DFT results

MgCdSSe [P3m1] | DFT-HSE06 | theoretical direct gap Eg,dir 2.402 eV
In3P2As [C222] | DFT-PBEsol | theoretical direct gap Eg,dir 0.229 eV
In₂Al₃Sb₅ [I4̄m2] | WC | theoretical direct gap Eg,dir 0.639 eV
SnGe₃S₈ [C2/m] | r2SCAN+D3(BJ) | theoretical direct gap Eg,dir 1.084 eV
NaAg₃HfSe₄ [P4̄3m] | evGW0@r2SCAN | theoretical direct gap Eg,dir 2.689 eV
chalcopyrite zinc germanium arsenide [I4̄2d] | DD-r2SCANH | theoretical direct gap Eg,dir 0.891 eV [experiment: band gap 1.15 eV (chalcopyrite, 300 K)]
Ag₂CO₃ (silver(I) carbonate) [P2₁/m] | DFT-r2SCAN | theoretical direct gap Eg,dir 1.547 eV
Mg₂HgN₂ [C2/m] | DFT-r2SCAN | theoretical direct gap Eg,dir 1.802 eV
TiSn2SSe5 [P3m1] | HSEsol | theoretical direct gap Eg,dir 0.881 eV
Cu₂CdTiS₄ [I4̄2m], uniaxially strained by -1.5% along [100] | r2SCAN50 | theoretical direct gap Eg,dir 4.809 eV
AgSbTe₂ (silver antimony telluride) [Pnma] | BLYP | theoretical direct gap Eg,dir 0.821 eV
RbSrSbCl₆ [P312] | r2SCAN0 | theoretical direct gap Eg,dir 5.371 eV
LiO (lithium peroxide) [P4₂/mnm] | BLYP | theoretical direct gap Eg,dir 3.175 eV [experiment: LiO (P63/mmc): optical gap 3.0 eV (powder, 295 K, UV/Vis diffuse reflectance)]
Sr₆Bi₃IBr₂ [C2/m] | DFT-PBEsol | theoretical direct gap Eg,dir 0.651 eV
Mg₃SSe₂ [Immm], (001) in-plane biaxial strain of -1% | WC | theoretical direct gap Eg,dir 1.929 eV
YSc₂InN₄ [I4̄m2], (001) in-plane biaxial strain of -1.6% | DFT-r2SCAN | theoretical direct gap Eg,dir 1.152 eV
Rb₂PtC₂ [P3̄m1], constrained to the Cs₂PtC₂ lattice | DFT-HSE06 | theoretical direct gap Eg,dir 1.666 eV
ScNiAs [F4̄3m], -1.5% biaxial strain in (001), no Poisson relaxation | r2SCAN0 | theoretical direct gap Eg,dir 2.260 eV
Li₂PbF₆ (lithium hexafluoroplumbate) [P3̄1m] | DFT-HSE06 | theoretical direct gap Eg,dir 5.644 eV | modulus of rigidity (Hill average) 34.08 GPa | VRH Young's modulus 85.44 GPa | C11 94.75 GPa | C12 30.37 GPa | C13 41.49 GPa
Zn₄TaPN₆ [Cm], constrained to the Zn₄AsPN₆ lattice | DFT-r2SCAN | theoretical direct gap Eg,dir 3.067 eV
Sr₂K₂AsPO₈ [Amm2] | M11-L | theoretical direct gap Eg,dir 4.466 eV
KLiMg₂As₂ [P4mm] | PBEsol+D3 | theoretical direct gap Eg,dir 1.082 eV
Al₃PAs₂ [P6₃mc], uniaxially strained by -3% along [11̄00] | vdW-DF-cx | theoretical direct gap Eg,dir 1.933 eV
rutile SnO2 [P42/mnm], +3.6% biaxial strain in the (110) plane | DFT-HSE06 | theoretical direct gap Eg,dir 2.092 eV [experiment: unstrained SnO2 (P42/mnm): band gap 3.6 eV (300 K, optical)]
CaHN [Pnma] | DD-r2SCANH | theoretical direct gap Eg,dir 4.351 eV
Cd₄Hg₂STe₅ [P3m1] | DFT-HSE06 | theoretical direct gap Eg,dir 0.386 eV | mh* (harmonic average over directions) 0.141 m_e
CsHS [P21/m] | r2SCAN+D4 | theoretical direct gap Eg,dir 3.700 eV
InGa₂P₃ [Cmc2₁] | DSH | theoretical direct gap Eg,dir 2.247 eV
ZnSe (zinc(II) selenide) [P3m1], (0001) in-plane biaxial strain of +2% | DFT-PBEsol | theoretical direct gap Eg,dir 1.088 eV [experiment: unstrained ZnSe (F-43m): band gap 2.58 eV (298 K, direct)]
Ga₃PAs₂ [Cmc2₁], constrained to the Al₃PAs₂ lattice | B3LYP | theoretical direct gap Eg,dir 2.026 eV
CaO (calcia) [F4̄3m] | mBEEF | theoretical direct gap Eg,dir 4.427 eV [experiment: CaO (phase not stated): smallest direct gap 6.88 eV (2 K, at X)]
RbLiMg₃O₄ [Cm] | DFT-HSE06 | theoretical direct gap Eg,dir 5.154 eV